DFT results

Task: estimate the GGA-PBEsol result for Ge3 Pb1 Te4 (R3m) (at 2 GPa).
Answer: theoretical band gap Eg 0.35 eV

Task: estimate the r²SCAN result for FeCo4Ni2Pd (Pm).
Answer: theoretical band gap Eg 0.00 eV

Task: estimate the DD-PBE0 result for C3H7SbO2 (P-1).
Answer: theoretical band gap Eg 6.23 eV

Q: What does v2-sregTM give for D022 NbAl3 (-2% biaxial strain in the (110) plane)?
A: The theoretical band gap Eg is 0.00 eV.
Measurements on unstrained NbAl3 (phase not stated) find a band gap of 0 eV (metallic, no gap).

Task: estimate the MS1 result for ZnSiO3 (Ibam) (+1% uniaxial strain along [001]).
Answer: theoretical band gap Eg 3.88 eV

Task: estimate the DFT-LDA result for F1 H1 O1 Sr1 (P63mc) (remark: doubtful: it relaxed to a cell whose proportions differ from the given one's by over 8%).
Answer: theoretical band gap Eg 4.72 eV

Q: What does r2SCAN+SOC give for ScAl5As5Se (P1)?
A: The theoretical band gap Eg is 0.00 eV.

Q: What does r²SCAN give for Ba1 F6 Re1 (R-3m)?
A: The theoretical band gap Eg is 2.61 eV.

Q: What does WC give for Al4 Co3 Ni1 (P4/mmm)?
A: The theoretical band gap Eg is 0.00 eV.

Task: estimate the HSE result for In4GaN5 (I-4) (+2.4% biaxial strain in the (001) plane, other dimensions held).
Answer: theoretical band gap Eg 0.63 eV
Experimentally, Ga0.2In0.8N (alloy, P63mc) has a band gap of 0.98 eV (film, 10 K, photoluminescence).

Task: estimate the GGA-PBEsol result for Na1 P2 Pb2 Rb1 (P3m1).
Answer: theoretical band gap Eg 0.49 eV

Q: What does GGA-PBEsol give for Co5 Ti1 (Cm) (+1.5% biaxial strain in the (010) plane)?
A: The theoretical band gap Eg is 0.00 eV.

Task: estimate the GGA-PBEsol result for C3 Ge1 Sn8 (P3m1).
Answer: theoretical band gap Eg 0.00 eV

Task: estimate the HSE result for Hf1 P4 Sr2 Zr1 (Cmmm) (P2/m order with 62% unlike pairs).
Answer: theoretical band gap Eg 0.00 eV

Q: What does optB88-vdW give for Hf3 Si2 (P4/mbm)?
A: The theoretical band gap Eg is 0.00 eV.

Task: estimate the DFT-LDA result for C2H8ClNOGe (P-1) (at 4.5 GPa).
Answer: theoretical band gap Eg 3.74 eV

Q: What does r2SCAN+D3(BJ)-ATM give for C16H6S6 (C2/c)?
A: The theoretical band gap Eg is 1.63 eV.

Task: estimate the HSE result for Hg4ZnSeTe4 (Cm) (on the lattice of Cd4ZnSeTe4).
Answer: theoretical band gap Eg 0.30 eV

Task: estimate the r²SCAN result for NiAs-type PtSn (+1.2% shear strain between [11-20] and [1-100]).
Answer: theoretical band gap Eg 0.00 eV
In experiments on unstrained PtSn (B8_1, P63/mmc), the band gap is 0 eV (a metal, no gap).

Q: What does evGW0@r2SCAN give for Co1 Na5 O2 Se1 (P4/mmm)?
A: The theoretical band gap Eg is 1.16 eV.

Task: estimate the AM05 result for S1 Sb1 Sc1 (P4/nmm).
Answer: theoretical band gap Eg 0.00 eV

Q: What does HSE give for Mo2 Re1 Te6 (C2/m)?
A: The theoretical band gap Eg is 0.00 eV.

Task: estimate the r2SCAN0+SOC result for Br4 C6 O6 Ru2 (C2/m) (+2.4% shear strain between [100] and [010]).
Answer: theoretical band gap Eg 4.46 eV

Task: estimate the HSE result for NbCo4B2 (Cmmm) (spins ferromagnetic).
Answer: theoretical band gap Eg 0.00 eV